Calculated properties

GaAlO3 [R3c], (0001) in-plane biaxial strain of -2% by PBE+D3 => calculated smallest direct gap 3.920 eV; vs expt.: GaAlO3 (alloy, R-3c): band gap 6.45 eV (film, XPS energy-loss onset)
Ga4TeSeS2, sheet by HSE06@PBE => calculated smallest direct gap 2.148 eV
CdHgZnSe3 [Imm2] by hybrid DFT (HSE06) => calculated smallest direct gap 1.175 eV
Ca2ZnN2 [I4/mmm], under uniaxial strain of -1.2% in the [110] direction by HSE06@PBE => calculated smallest direct gap 1.937 eV; vs expt.: unstrained Ca2ZnN2 (crystalline Ca2ZnN2, I4/mmm): smallest direct gap 1.9 eV (powder)